Computed values

crystal  symmetry  system  expt.  theory  remark  result
monoclinic Cs4AuCuAs2  #12  -  -  PET-OMat-S (machine-learned potential)  -  volume per atom 37.2 Å³ per atom
rhombohedral ZrNb3C3  #160  at 4.5 GPa  -  r2SCAN+SOC  doubtful: the average over energy may be far from the value at the Fermi level itself, and can even change the other way  average DOS within approximately ±0.2 eV of the Fermi level 0.621 states/eV per atom
monoclinic Li2ZnSnSe2Te2  #5  on the lattice of Li2CdSnSe2Te2  -  DFT-LDA  -  calculated lowest direct band-gap energy E_dir 0.616 eV
tetragonal AlNbO4  #119  -  -  MACE-MPA-0+D3(BJ) (machine-learned potential)  -  formation enthalpy -2.85 eV atom⁻¹
tetragonal Ca2HgNBi  #123  -  -  DFT (PBEsol)  -  incompressibility 64 GPa
rutile SnO2  -  +2% biaxial strain in the (100) plane  unstrained SnO2 (P42/mnm): volume = 11.92 Å³/atom (diffraction)  DFT (PBEsol)  -  volume per atom 12.3 Å³ per atom
hexagonal TaAu5  #189  -  -  DFT (PBEsol)  -  elastic modulus C33 290.3 GPa; elastic modulus C44 38.13 GPa; unscreened plasma energy averaged over polarisation directions 4.283 eV; bare in-plane plasma frequency ω_p,ab 4.345 eV; c-axis Drude plasma frequency 4.155 eV; mean ρ_0 × λ over crystal directions 16.66 10⁻¹⁶ Ω m²
InAlN2  R-3m  at 6 GPa  -  DFT (PBEsol)  without LO-TO splitting  highest-frequency Γ mode without LO–TO splitting 631 cm^-1
RuPt2Al4  R-3m  -1% uniaxial strain along [0001]  -  HSE06 hybrid DFT  -  calculated bandgap 0.00 eV
hexagonal LaScO3  #187  on the lattice of LaYO3  unstrained LaScO3 (Pnma): band gap = 6.0 eV (onset of optical conductivity)  HSE06 hybrid DFT  -  calculated bandgap 2.84 eV
monoclinic Ni2InF8  #12  on the lattice of Pd2InF8  -  rVV10  -  average DOS within approximately ±0.4 eV of the Fermi level 0.337 states/eV per atom; spin polarisation of the electronic states near the Fermi level 37.50 %; maximum local spin moment 1.234 μB
cubic Sn3InO  #221  +2% biaxial strain in the (001) plane, other dimensions held  -  SevenNet-l3i5 (machine-learned potential)  without LO-TO splitting  highest-frequency Γ mode without LO–TO splitting 80 cm^-1